Simulation summary

compound & symmetry & system & functional & calculated band gap E_g [eV] & expt. \\
\hline
NOV & P2_1/c & on the lattice of NbNO & HSE06 & 1.36 & - \\
chalcopyrite As2MgSi & - & - & HSE06 & 1.84 & optical gap 1.83 eV (at an unstated temperature) \\
NbAs (niobium arsenide) & I4_1md & +1% biaxial strain in the (110) plane & HSE06 & 0.00 & unstrained NbAs (I41md): band gap 0 eV (a metal, no gap) \\
ordered In0.5Ga0.5S0.75Se0.25 & R3m & - & HSE06+D3(BJ) & 1.69 & - \\